Calculated properties

With DFT (PBE), we obtain for GeTiO4 (Cmmm) (on the lattice of GeSiO4) a calculated smallest direct gap of 1.499 eV.

Calculations on ordered CdS0.5Se0.5 (P3m1) (at 1.5 GPa) with Stillinger-Weber (force field) (remark: without LO-TO splitting) yield a top optical phonon of 371 cm⁻¹.

Calculations on B2 IrAl with DFT (PBEsol) yield a mean Fermi velocity of 4.602 10⁵ m/s.

With DFT (PBE), we obtain for MgSc6HfO12 (C2) (-1% biaxial strain in the (001) plane) a mean electron mass of 0.78 electron masses.

Calculations on TiTaSiGe (Pmmm) (-1% biaxial strain in the (001) plane) with MACE-MPA-0 (machine-learned potential) yield a volume of 15.8 Å³ per atom.

Calculations on KCaCO3F (P-6m2) with PBE+D3 yield a mean electronic relative permittivity of 2.435, a long-wavelength refractive index (mean over directions) of 1.560 and a birefringence (extraordinary less ordinary index) of -0.129.

With WC, we obtain for Ir4SiGe3 (Pm) a density of states within about 0.2 eV of the Fermi level of 0.522 states/eV per atom.

With optB88-vdW, we obtain for SrNi2Ge2 (I4/mmm) a volume of 18.2 Å³ per atom.

Calculations on orthorhombic BaTiO3 (-1.5% uniaxial strain along [001]) with PET-OMat-S+D3(BJ) (machine-learned potential) yield a volume of 13.0 Å³ per atom. As measured, unstrained BaTiO3 (Amm2) has a volume of 12.87 Å³/atom (diffraction).

With DFT (PBE), we obtain for tiemannite (HgSe) (-2.4% biaxial strain in the (111) plane) an energy relative to the unstrained cell of 8.454 meV/atom and a mean in-plane stress, positive in tension of -1.854 GPa.

Calculations on a sheet of GaTe with r2SCAN+D3(BJ) yield an electron affinity of 3.67 eV.

With DFT-LDA, we obtain for Ag3Cu3Sn2 (Pmm2) (-1.5% biaxial strain in the (001) plane) a volume of 15.7 Å³ per atom.

With DFT (PBE), we obtain for RuNiAl2 (P4/mmm) (-0.8% uniaxial strain along [001]) a volume of 12.9 Å³ per atom.

With rVV10, we obtain for NbSi3C2Ge2 (P3m1) a density of 4.595 g/cm³, a mean distance to the nearest neighbour of 2.157 Å, a lattice constant a of 3.045 Å, a lattice constant c of 15.60 Å and a mean distance from the Nb site to its first shell of neighbours of 2.136 Å.

Calculations on Ni3TeO6 (R3) (-2% biaxial strain in the (0001) plane) with SCAN yield a net moment of 0.20 μB per atom.

With HSE06@PBE, we obtain for CdInGaO4 (Imma) a calculated smallest direct gap of 2.417 eV.

With HSE06@PBE, we obtain for SnSi5C6 (C2) (+2.4% biaxial strain in the (100) plane, other dimensions held) a calculated smallest direct gap of 2.302 eV.

Calculations on MnFe2 (P-3m1) (-1% biaxial strain in the (0001) plane) with DFT (PBEsol) yield a net moment of 1.64 μB per atom.

With PBE+U, we obtain for Ni2V3SbO8 (C2) an energy of formation of -1.89 eV per atom.

With optB88-vdW, we obtain for In4S3Se3 (P2/m) a calculated smallest direct gap of 0.394 eV.

With HSE06 hybrid DFT, we obtain for a sheet of WMoS4 an ionization potential of 6.19 eV.

With DFT (PBE), we obtain for La2MnTiO6 (Fm-3m) a net moment of 0.10 μB per atom.

With DFT-LDA, we obtain for SnTiI8 (P2) a hole mass (harmonic mean over directions) of 0.560 m_e.

Calculations on Pb2TiSnO6 (Pmm2) (at 8 GPa) with DFT (PBEsol) yield a longest distance from Sn to its first shell of neighbours of 2.054 Å and a change in volume of -5.439 %.

Calculations on Co3NiCu4 (C2) (+1% biaxial strain in the (100) plane) with DFT (PBEsol) yield a net moment of 0.64 μB per atom.

Calculations on BiSb (F-43m) with PET-OMAD-S (machine-learned potential) yield a volume of 43.2 Å³ per atom.

With DFT (PBEsol), we obtain for W7Ta (C2/m) an energy of formation of -0.06 eV per atom.

Calculations on WP (I4_1md) with r2SCAN meta-GGA yield a volume of 14.5 Å³ per atom. Experiment gives WP (Pnma) a volume of 14.39 Å³/atom (diffraction).

Calculations on HfTaNb2N4 (P3m1) (P3m1 order with 20% unlike pairs) with r2SCAN meta-GGA yield a density of states within about 0.4 eV of the Fermi level of 0.225 states/eV per atom and an energy relative to the P-6m2 order with 40% unlike pairs of -4.440 meV/atom.

With DFT-LDA, we obtain for Ta2NiS5 (Cmcm) (+1% biaxial strain in the (010) plane) a volume of 18.2 Å³ per atom.

Calculations on W2MoCrN4 (P3m1) with revTPSS (remark: doubtful) yield a density of states within about 0.2 eV of the Fermi level of 0.451 states/eV per atom.

With revTPSS, we obtain for CoPdSi2 (P2_1) a density of states within about 0.2 eV of the Fermi level of 0.415 states/eV per atom.